Crystal  Symmetry  Case  Theory  Remark  Result  lab value
Ga7AlN8  Cm  -0.5% uniaxial strain along [010]  HSE06@PBE  -  computed Eg^dir 3.210 eV  -
rhombohedral Sr2NCl  R-3m, No. 166  -1% isotropic strain within the (0001) plane  PBEsol  without LO-TO splitting  highest optical phonon frequency at Γ 398 cm^-1  -
MgSn5O6  P4mm  -0.75% biaxial strain in the (001) plane  PBE+D3(BJ)  doubtful  hole effective mass mh* harmonically averaged over directions 1.170 m_0  -
tetragonal PbHgNa2Li4  P4/mmm, No. 123  -  PBE+D3(BJ)+SOC  -  average DOS within approximately ±0.2 eV of the Fermi level 0.407 states/eV per atom  -
InN  -  -  PBE+D3  -  lowest zone-centre optic mode frequency (negative when imaginary) 82.07 cm^-1  -
trigonal PbSi5C3Ge3  P3m1, No. 156  -  PET-OMat-S (machine-learned potential)  without LO-TO splitting  highest optical phonon frequency at Γ 762 cm^-1  -
monoclinic NbTa2PC2  Pm, No. 6  -  PBEsol  -  average volume per atom 14 Å³/atom  -
FeSi-type OsSi  P213, No. 198  -  LDA  -  E_form -0.4 eV atom⁻¹  formation enthalpy -65.2 kJ/mol (298 K)
TaNb3As2P2  Cm  -1% biaxial strain in the (001) plane  PBEsol  -  average volume per atom 16 Å³/atom  -
1T-HfS2  P-3m1  +1.12% shear strain between [1-100] and [0001]  PBE+D3(BJ)  -  lowest zone-centre optic mode frequency (negative when imaginary) 151.3 cm^-1; average high-frequency dielectric constant 9.035; zero-frequency electronic refractive index (directional average) 3.006  unstrained HfS2 (P-3m1): electronic permittivity 6.3 (in the basal plane, FTIR micro-reflectance), refractive index 2.49
SnSi5C6  P3m1  -0.8% biaxial strain in the (0001) plane  TPSS  -  average electron effective mass 0.47 m_0  -
double perovskite Ba2ScNbO6  Fm-3m  -  PBE  -  computed electronic band gap 2.7 eV  -
rhombohedral PbGeF2I2  R-3m, No. 166  -  rev-vdW-DF2  -  average volume per atom 26 Å³/atom  -
cubic Ag2Ru  Fm-3m, No. 225  -  PBEsol  doubtful  Fermi velocity averaged over the Fermi surface 2.392 10⁵ m/s  -
LiCoSc2  Fm-3m  -  r2SCAN  -  average DOS within approximately ±0.2 eV of the Fermi level 0.628 states/eV per atom; Fermi velocity averaged over the Fermi surface 3.887 10⁵ m/s; polycrystalline shear modulus in the Voigt-Reuss-Hill approximation 24.92 GPa; VRH-averaged elastic modulus E 67.63 GPa; second-order elastic constant C11 139.2 GPa; second-order elastic constant C12 48.55 GPa  -
monoclinic In4SiO8  C2/m, No. 12  pressurized to 1.5 GPa  PBEsol  -  average volume per atom 13 Å³/atom  -
orthorhombic Ta3NbSi4  Pmmm, No. 47  pressurized to 20 GPa  PBEsol  -  computed electronic band gap 0.0 eV  -
tetragonal MgGe2O3  P4mm, No. 99  -  rev-vdW-DF2  -  average electron effective mass 0.52 m_0  -
Na2YAuF6  Fm-3m  -  revPBE  -  average volume per atom 20 Å³/atom  -
tetragonal Ge4SSe3  P4/mmm, No. 123  -  PET-MAD-S 1.6 (machine-learned potential)  -  average volume per atom 22 Å³/atom  -
cubic PbHfO3  Pm-3m  -  PBEsol  -  lowest zone-centre optic mode frequency (negative when imaginary) -111.8 cm^-1; average high-frequency dielectric constant 6.706  -
tetragonal TaInPb2O6  P4/mmm, No. 123  -  r2SCAN+rVV10  doubtful  hole effective mass mh* harmonically averaged over directions 0.666 m_0  -
orthorhombic AuBa2SbTe4  Pmmm, No. 47  -  PET-OMAD-S (machine-learned potential)  -  lowest zone-centre optic mode frequency (negative when imaginary) -88.90 cm^-1  -
cubic RbBr  Fm-3m, No. 225  lattice parameters set to RbCl values  HSE06  -  computed electronic band gap 5.8 eV  unstrained RbBr (Fm-3m): band gap 7.7 eV (single crystal)
VReSe2S2  -  sheet, -0.5% uniaxial strain in its plane, at right angles to a shortest lattice vector  r2SCAN  doubtful  electron affinity χ 4.4 eV  -
LuPtSn2  P4/mmm  -  vdW-DF-cx  -  average DOS within approximately ±0.2 eV of the Fermi level 0.460 states/eV per atom; Fermi velocity averaged over the Fermi surface 6.965 10⁵ m/s  -
CdZnSiO4  Imma  -  LDA  -  E_form -2.1 eV atom⁻¹  -
trigonal Zn7CdS8  P3m1, No. 156  [0001], [1-100] shear strain component = +1.8%  Stillinger-Weber (force field)  -  strain-induced change in total energy 0.483 meV/atom; τ_shear 0.423 GPa  -
trigonal SnMg2Se3  P-3m1, No. 164  -  SevenNet-0 (machine-learned potential)  -  polycrystalline shear modulus in the Voigt-Reuss-Hill approximation 26.50 GPa; VRH-averaged elastic modulus E 68.59 GPa; second-order elastic constant C11 83.15 GPa; second-order elastic constant C12 36.84 GPa; second-order elastic constant C13 40.03 GPa; second-order elastic constant C33 103.9 GPa  -
AgSbBr4  -  sheet  HSE06  -  computed Eg^dir 2.424 eV  -
tetragonal Cu2NF  P-4m2, No. 115  [110] axis strained uniaxially by +3.6%  PBE  -  mean transverse strain ε_trans -1.547 %  -
ilmenite-type SnMgO3  -  pressurized to 2.5 GPa  PBE+D3  -  hole effective mass mh* harmonically averaged over directions 2.044 m_0  -